Calculated properties

DFT (PBE) predicts that Pb7SeTe6 (space group C2/m) (+0.8% biaxial strain in the (001) plane) has a theoretical E_gap of 0.43 eV.
DFT (PBE) predicts that Hf2SnGeO8 (space group Immm) (+1% biaxial strain in the (100) plane) has a V/N of 12.2 Å3/atom.
DFT (PBE) gives Mg2CdZnO4 (space group Pm) (+1.6% biaxial strain in the (001) plane) a theoretical lowest direct bandgap of 1.193 eV.
r2SCAN meta-GGA predicts that Si₇Ge (space group P-43m) has a lattice parameter a of 5.465 Å, a mass density of 2.739 g cm⁻³, an avg. NN distance rNN of 2.362 Å, a smallest first-neighbour distance of germanium of 2.390 Å and a largest Ge–ligand distance in the first coordination shell of 2.390 Å.
HSE06@PBE gives SnSiO₄ (space group Pmma) (P = 1.5 GPa) a theoretical E_gap of 4.33 eV.
DFT (PBE) predicts that ThCr2Si2-type KNi₂Se₂ (space group I4/mmm) (P = 3 GPa) has a theoretical E_gap of 0.00 eV. As measured, KNi2Se2 (I4/mmm) at ambient pressure has a band gap of 0 eV (a metal, no gap).
DFT (PBEsol) gives a nanosheet of HfZrS₄ (isotropic in-plane strain of +3%) an ionization potential of 6.53 eV.
DFT (PBEsol) predicts that Bi3Sb2Te5 (space group R-3m) (at 3 GPa) has a lattice parameter a of 4.713 Å, a cell length c of 45.80 Å, a mass density of 8.530 g cm⁻³, an avg. NN distance rNN of 3.112 Å, a smallest first-neighbour distance of antimony of 3.080 Å and a largest Sb–ligand distance in the first coordination shell of 3.103 Å.
DFT (PBE) gives AlB2-type VB₂ a bulk modulus of 284 GPa. Experiment gives it a bulk modulus of 262 GPa (high-pressure X-ray diffraction).
DFT (PBE) gives PbTe (space group P6₃/mmc) a lattice parameter a of 4.570 Å, a cell length c of 7.964 Å, a mass density of 7.720 g cm⁻³, an avg. NN distance rNN of 3.305 Å, a smallest first-neighbour distance of lead of 3.305 Å and a largest Pb–ligand distance in the first coordination shell of 3.305 Å. In experiments on PbTe (altaite, Fm-3m), the density is 8.16 g/cm³ (293 K).
rSCAN gives Zn₃S₂Se (space group P3m1) (P = 1.5 GPa) a hole effective mass mh* harmonically averaged over directions of 0.369 m_0.
DFT (PBEsol) gives GaAlN2 (space group P3m1) (-1% uniaxial strain along [0001]) a lattice parameter a of 3.153 Å, a cell length c of 10.08 Å, a mass density of 4.772 g cm⁻³, an avg. NN distance rNN of 1.906 Å, a smallest first-neighbour distance of aluminum of 1.889 Å and a largest Al–ligand distance in the first coordination shell of 1.907 Å.